Computed values

When Bi in P4/nmm is calculated with PBE, the average volume per atom is 35 Å³ per atom. Experimentally, Bi (R-3m) has a volume of 35.38 Å³/atom (diffraction).
When KLaZr2O6 in I-42m is calculated with MACE-MPA-0 (machine-learned potential), the average volume per atom is 14 Å³ per atom.
We ran PBEsol on Co2IrPd2Si5 in P4mm and found that its D_calc is 8.938 g/cc, its average nearest-neighbour interatomic distance is 2.470 Å, its a-axis length is 2.847 Å, its unit-cell edge length c is 15.21 Å and its ⟨d_NN⟩ (Ir site, 13-fold coordination) is 2.681 Å.
When ordered Ge0.5Si0.5O2 in Cmmm (-1% [100] uniaxial strain) is calculated with LDA, the theoretical band-gap energy is 3.5 eV.
We ran PBE on Pb2RuNbO6 in P4/mbm and found that its near-Fermi-level density of states (DOS, window half-width ≈ 0.4 eV) is 0.315 states/eV per atom, its spin polarisation near the Fermi level is -45.94 %, its largest atomic spin magnetic moment is 0.757 μB and its total-energy difference E − E(ordered I4/m) is 7.434 meV per atom.
When BeZnSe2 in P3m1 (strained +4.5% in shear between [0001] and [11-20]) is calculated with PW91, the strain energy E_s is 3.959 meV per atom and the tangential stress is 1.376 GPa.
When WC-type niobium nitride is calculated with PBE (remark: without LO-TO splitting), the maximum zone-center phonon frequency (no LO-TO splitting) is 532 cm-1.
We ran PBE on MnFeCo3Ni3 in R-3m ((0001) in-plane biaxial strain of +0.8%) and found that its magnetic moment is 1.4 μB/atom.
We ran LDA on CoNiAl2 in P4/mmm (+2.4% biaxial strain in the (100) plane) (remark: without LO-TO splitting) and found that its maximum zone-center phonon frequency (no LO-TO splitting) is 373 cm-1.
When CdSiBi2 in I-42d is calculated with PET-OMAD-S+D3(BJ) (machine-learned potential), the average volume per atom is 32 Å³ per atom.
When Sn2GeSiO8 in P2 is calculated with r²SCAN+rVV10, the m_e* is 0.26 m_0.
When Nb2S2SeTe in P3m1 (P3m1 site ordering, fraction of unlike pairs = 31%) is calculated with PBEsol (remark: doubtful: it includes the strain energy of another functional's geometry), the energy difference ΔE with respect to the P3m1 arrangement having 23% dissimilar-atom pairs is -17.25 meV per atom.